Compound; Space group; System; Method; Remark; Result; measured
cubic TiNiPtAl; #216; -; HSE; -; V/N 13.9 Å³/atom; -
rhombohedral ordered ScSi0.5Ge0.5Se3; #146; -; r²SCANh; -; computed band gap E_g 1.99 eV; -
Nb2VRh; P4/mmm; -; AM05; -; formation energy from the elements -0.22 eV atom⁻¹; -
Ba2PdH4; I4/mmm; -; HSE; -; computed lowest direct bandgap 2.356 eV; -
TaNb2S2Se4; P3m1; on the lattice of TaPt2S2Se4; vdW-DF3-opt1; -; electronic density of states near the Fermi level (within about 0.2 eV) 0.805 states/eV per atom; -
monoclinic Nb5Ga; #10; -0.75% strain applied along the [100] axis; r²SCAN; -; "cell length a 4.439 Å; length of lattice vector b 3.452 Å; c 7.187 Å; ρ_calc 8.471 g cm⁻³; average nearest-neighbour interatomic distance 2.798 Å; shortest Nb–X distance (X in the first shell) 2.784 Å"; -
LaNbO4; P2/c; -; r²SCAN; without LO-TO splitting; highest optical phonon frequency at Γ 789 cm⁻¹; LaNbO4 (monoclinic fergusonite, C2/c): highest zone-centre phonon 803.4 cm⁻¹ (powder, 300 K, Raman spectroscopy)
Sn2Si2CGe3; Amm2; -; HSE; -; incompressibility 78 GPa; -
rhombohedral RbK2LaBr6; #146; -; r²SCAN; -; ε_s 5.2; -
tetragonal AgCuIn2S4; #121; -; GGA-PBEsol; -; "cell length a 5.644 Å; c 11.16 Å; ρ_calc 4.947 g cm⁻³; average nearest-neighbour interatomic distance 2.354 Å"; -
tetragonal Ti4RhAu; #123; -; r²SCAN+SOC; -; formation energy from the elements -0.53 eV atom⁻¹; -
orthorhombic NaLi2O9; #44; -; r²SCAN; -; mean interatomic distance between sodium and its 6 nearest neighbouring atoms 2.377 Å; -